Calculated properties

Q: What does DFT (PBE) give for CdGe₂SnTe₅ (P3m1) (on the lattice of ZnGe2SnTe5)?
A: The density of states within about 0.2 eV of the Fermi level is 0.561 states/eV per atom.

Q: What does DFT (LDA) give for LaYTe₆ (Amm2)?
A: The density of states within about 0.2 eV of the Fermi level is 0.274 states/eV per atom.

Task: estimate the DFT (PBEsol) result for Cu₄InBi (P6̄m2) (on the lattice of Co4InBi).
Answer: density of states within about 0.2 eV of the Fermi level 0.290 states/eV per atom

Task: estimate the r²SCAN+rVV10 result for PtFe (Pm3̄m) (remark: not the ground state).
Answer: density of states within about 0.2 eV of the Fermi level 1.075 states/eV per atom, mean Fermi velocity 3.598 10⁵ m/s, spin polarisation near the Fermi level -74.23 %, elastic constant C11 115.1 GPa, elastic constant C12 255.0 GPa and elastic constant C44 -26.31 GPa

Q: What does optB88-vdW give for FeB-type titanium monoboride?
A: The density of states within about 0.2 eV of the Fermi level is 0.501 states/eV per atom.

Task: estimate the DFT (PBEsol) result for MoGa (P213) (on the lattice of MoSi).
Answer: density of states within about 0.2 eV of the Fermi level 0.639 states/eV per atom

Q: What does DFT (LDA) give for PtAu2 (I4/mmm)?
A: The density of states within about 0.2 eV of the Fermi level is 0.460 states/eV per atom and the mean Fermi velocity is 7.550 10⁵ m/s.

Task: estimate the WC result for CaGa₂H₂ (P3̄m1) (on the lattice of BaGa2H2).
Answer: density of states within about 0.2 eV of the Fermi level 0.065 states/eV per atom

Q: What does vdW-DF-C09 give for Sr₂PbSnO₆ (P4/mmm) (remark: doubtful)?
A: The density of states within about 0.2 eV of the Fermi level is 0.038 states/eV per atom.

Task: estimate the AM05 result for InLiS (P4/mmm).
Answer: density of states within about 0.2 eV of the Fermi level 0.329 states/eV per atom

Task: estimate the DFT (r2SCAN) result for hafnium diboride (P6/mmm) (on the lattice of TiB2).
Answer: density of states within about 0.2 eV of the Fermi level 0.089 states/eV per atom, shear modulus (Hill average) 364.0 GPa, Young's modulus (Hill average) 858.2 GPa, elastic constant C11 909.7 GPa, elastic constant C12 147.8 GPa and elastic constant C13 282.8 GPa
As measured, unstrained HfB2 (P6/mmm) has a shear modulus of 228 GPa. As measured, unstrained HfB2 (hexagonal, P6/mmm) has a Young's modulus of 480 GPa.

Task: estimate the r²SCAN+rVV10 result for Hf₂NbCr₂N₅ (R3m).
Answer: density of states within about 0.2 eV of the Fermi level 0.290 states/eV per atom, spin polarisation near the Fermi level 2.59 % and largest spin moment on one atom 2.526 μB

Task: estimate the DFT (PBE) result for TiGa₈ (I4/mmm).
Answer: density of states within about 0.2 eV of the Fermi level 0.660 states/eV per atom

Q: What does PBEsol+SOC give for SnCdS2 (P4/mmm) (+1% uniaxial strain along [100])?
A: The density of states within about 0.2 eV of the Fermi level is 0.193 states/eV per atom and the mean Fermi velocity is 6.431 10⁵ m/s.

Q: What does DFT (PBE) give for gamma-titanium aluminide (at 6 GPa)?
A: The density of states within about 0.2 eV of the Fermi level is 0.877 states/eV per atom and the mean Fermi velocity is 3.756 10⁵ m/s.

Task: estimate the DFT (LDA) result for Ca₂TiNiO₆ (P4/mmm) (remark: doubtful).
Answer: density of states within about 0.2 eV of the Fermi level 0.382 states/eV per atom

Task: estimate the DFT (PBE) result for Si₄GeC₃ (P4̄3m) (-3% biaxial strain in the (001) plane).
Answer: density of states within about 0.2 eV of the Fermi level 0.130 states/eV per atom, energy relative to the unstrained cell 22.12 meV/atom and mean in-plane stress, positive in tension -9.609 GPa

Task: estimate the DFT (PBEsol) result for Ta3NbC4 (Cmmm).
Answer: density of states within about 0.2 eV of the Fermi level 0.340 states/eV per atom

Task: estimate the DFT (PBEsol) result for rhodium metal.
Answer: density of states within about 0.2 eV of the Fermi level 1.267 states/eV per atom, mean Fermi velocity 6.201 10⁵ m/s, shear modulus (Hill average) 175.9 GPa, Young's modulus (Hill average) 440.8 GPa, elastic constant C11 472.7 GPa and elastic constant C12 209.5 GPa
When it is measured, the shear modulus is 150 GPa (fcc, 293 K), the Young's modulus is 386 GPa (fcc), the C11 is 412.6 GPa (single crystal, 300 K) and the C12 is 194 GPa (fcc, 300 K).

Q: What does DFT (r2SCAN) give for Ag₄Rh₂HgSi (R3m)?
A: The density of states within about 0.2 eV of the Fermi level is 0.471 states/eV per atom.

Q: What does DFT (r2SCAN) give for NiAgCu₂ (P2) (+4.5% biaxial strain in the (001) plane)?
A: The density of states within about 0.2 eV of the Fermi level is 0.507 states/eV per atom.

Task: estimate the DFT (PBEsol) result for BaAu₅ (P6/mmm) (+3% uniaxial strain along [1-100]) (remark: doubtful: the k-mesh, or the interpolation on it, may be too coarse).
Answer: density of states within about 0.2 eV of the Fermi level 0.438 states/eV per atom

Task: estimate the DFT (PBE) result for chromium dihydride (Fm3̄m) (remark: not the ground state).
Answer: density of states within about 0.2 eV of the Fermi level 0.573 states/eV per atom, mean Fermi velocity 3.296 10⁵ m/s, spin polarisation near the Fermi level 21.43 %, shear modulus (Hill average) 100.1 GPa, Young's modulus (Hill average) 250.7 GPa and largest spin moment on one atom 0.684 μB

Task: estimate the DFT (PBEsol) result for Nb₂Cd₃As₄ (P4̄3m).
Answer: density of states within about 0.2 eV of the Fermi level 0.703 states/eV per atom